DFT results

Q: What does rev-vdW-DF2 give for S substituting for Se (next to 3 Mo) in WMoSe2Te2 in P3m1 (1 in 8)?
A: The calculated widest band gap in the vicinity of the Fermi level is 0.663 eV and the calculated HOMO-LUMO energy gap ΔE_HL is 0.663 eV.

Task: estimate the GGA-PBEsol result for a Bi_Cd center (4-fold site) in inverse spinel Cd2O4Sn in Imma (1 in every 8 substituted).
Answer: calculated widest band gap in the vicinity of the Fermi level 0.834 eV and calculated HOMO-LUMO energy gap ΔE_HL 0.000 eV

Task: estimate the GGA-PBEsol result for a Sb_Hg center in CdHgSSe in R3m (at a (0001) biaxial strain of -3% (ordered structure's axes), site fraction 1/7).
Answer: calculated widest band gap in the vicinity of the Fermi level 0.571 eV and calculated HOMO-LUMO energy gap ΔE_HL 0.000 eV

Task: estimate the B3LYP result for B6NP5 in Cm.
Answer: calculated widest band gap in the vicinity of the Fermi level 2.765 eV and calculated HOMO-LUMO energy gap ΔE_HL 2.765 eV

Task: estimate the B3LYP result for an As_C center (next to 1 Si and 3 Ti) in C2SiTi in P3m1 (at a (0001) biaxial strain of -1.5% (ordered structure's axes), site fraction 1/16).
Answer: calculated widest band gap in the vicinity of the Fermi level 0.899 eV and calculated HOMO-LUMO energy gap ΔE_HL 0.000 eV

Task: estimate the DFT-LDA result for a neutral F interstitial in monoclinic NaOH in P21/m (24-atom cell).
Answer: calculated widest band gap in the vicinity of the Fermi level 3.701 eV and calculated HOMO-LUMO energy gap ΔE_HL 0.000 eV

Q: What does GGA-PBE give for a neutral Hf interstitial in HfZrGe2O8 in I-4 (24-atom cell)?
A: The calculated widest band gap in the vicinity of the Fermi level is 1.205 eV and the calculated HOMO-LUMO energy gap ΔE_HL is 1.205 eV.

Q: What does PBE0@PBE give for Cd substituting for Zn in HgZnS2 in P3m1 (1 in 9)?
A: The calculated widest band gap in the vicinity of the Fermi level is 2.288 eV and the calculated HOMO-LUMO energy gap ΔE_HL is 2.288 eV.

Task: estimate the GGA-PBE result for HfO8Si2Zr in Pm.
Answer: calculated widest band gap in the vicinity of the Fermi level 4.235 eV and calculated HOMO-LUMO energy gap ΔE_HL 4.235 eV

Q: What does r²SCAN give for Pb3Se2Te in Immm?
A: The calculated widest band gap in the vicinity of the Fermi level is 0.664 eV and the calculated HOMO-LUMO energy gap ΔE_HL is 0.664 eV.

In the lab, Bi0.5Na0.5TiO3 (rhombohedral perovskite, R3c) shows a band gap of 3.3 eV.
Q: What does HSE give for NaBiTi2O6 in R3?
A: The calculated widest band gap in the vicinity of the Fermi level is 4.013 eV and the calculated HOMO-LUMO energy gap ΔE_HL is 4.013 eV.

As measured, unstrained HfSe2 (CdI2 type, P-3m1) has a band gap of 1.13 eV (indirect, optical absorption).
Q: What does r²SCAN+rVV10 give for HfSe2 in P-3m1 (under -1% of biaxial strain in the (0001) plane)?
A: The calculated widest band gap in the vicinity of the Fermi level is 0.440 eV and the calculated HOMO-LUMO energy gap ΔE_HL is 0.440 eV.

Q: What does r²SCANh give for Ge3N4 in I-43d?
A: The calculated widest band gap in the vicinity of the Fermi level is 2.904 eV and the calculated HOMO-LUMO energy gap ΔE_HL is 2.904 eV.

In the lab, La2O3 (C-form, Ia-3) shows an optical gap of 5.6 eV (film, onset of strong absorption, UV absorption edge).
Task: estimate the DFT-LDA result for a neutral v_O center in cubic La2O3 (supercell size: 40 atoms).
Answer: calculated widest band gap in the vicinity of the Fermi level 2.741 eV and calculated HOMO-LUMO energy gap ΔE_HL 0.417 eV

Task: estimate the r²SCAN result for a neutral Hg_As center (site 2 of 2) in aktashite (As4Cu6Hg3S12) (supercell size: 25 atoms).
Answer: calculated widest band gap in the vicinity of the Fermi level 0.478 eV and calculated HOMO-LUMO energy gap ΔE_HL 0.000 eV

In experiments on undoped In2O3 (bixbyite, Ia-3), the band gap is 2.9 eV (direct).
Task: estimate the r²SCANh+D4 result for a neutral v_O center (site 3 of 3) in In2O3 in R3m (supercell size: 35 atoms).
Answer: calculated widest band gap in the vicinity of the Fermi level 1.089 eV and calculated HOMO-LUMO energy gap ΔE_HL 0.244 eV

Q: What does HSE give for MnIn2O4 in I41/amd?
A: The calculated widest band gap in the vicinity of the Fermi level is 2.335 eV, the calculated HOMO-LUMO energy gap ΔE_HL is 2.335 eV and the maximum local spin moment is 4.142 μB.

Task: estimate the PBE0 result for a B_C center (next to 4 Si) in C5HfSi4 in I-4 (1 in every 20 substituted).
Answer: calculated widest band gap in the vicinity of the Fermi level 1.929 eV, calculated HOMO-LUMO energy gap ΔE_HL 0.000 eV, cell spin magnetic moment 1 μB and maximum local spin moment 0.188 μB

Task: estimate the HSE06@PBE result for a neutral H_i center in α-AsBiO4 (supercell size: 24 atoms) (remark: doubtful).
Answer: calculated widest band gap in the vicinity of the Fermi level 1.886 eV

Q: What does revTPSS give for a neutral Se_i center in Bi2O2Se in I4/mmm (supercell size: 25 atoms)?
A: The calculated widest band gap in the vicinity of the Fermi level is 0.715 eV and the calculated HOMO-LUMO energy gap ΔE_HL is 0.715 eV.

Measurements on unstrained AlAs (zinc blende, F-43m) find a band gap of 2.2 eV (300 K).
Q: What does B3LYP give for AlAs in I-4m2 (with -1% equibiaxial strain applied parallel to (001))?
A: The calculated widest band gap in the vicinity of the Fermi level is 2.706 eV and the calculated HOMO-LUMO energy gap ΔE_HL is 2.706 eV.

Q: What does GGA-PBE give for YScIn2N4 in R-3m?
A: The calculated widest band gap in the vicinity of the Fermi level is 1.717 eV and the calculated HOMO-LUMO energy gap ΔE_HL is 1.717 eV.

Task: estimate the GGA-PBEsol result for a Si_In center in Al2GaInO6 in R3 (1 in every 4 substituted).
Answer: calculated widest band gap in the vicinity of the Fermi level 3.196 eV and calculated HOMO-LUMO energy gap ΔE_HL 0.000 eV

Q: What does HSE06@PBE give for CdSn5S6 in Pm?
A: The calculated widest band gap in the vicinity of the Fermi level is 0.982 eV and the calculated HOMO-LUMO energy gap ΔE_HL is 0.982 eV.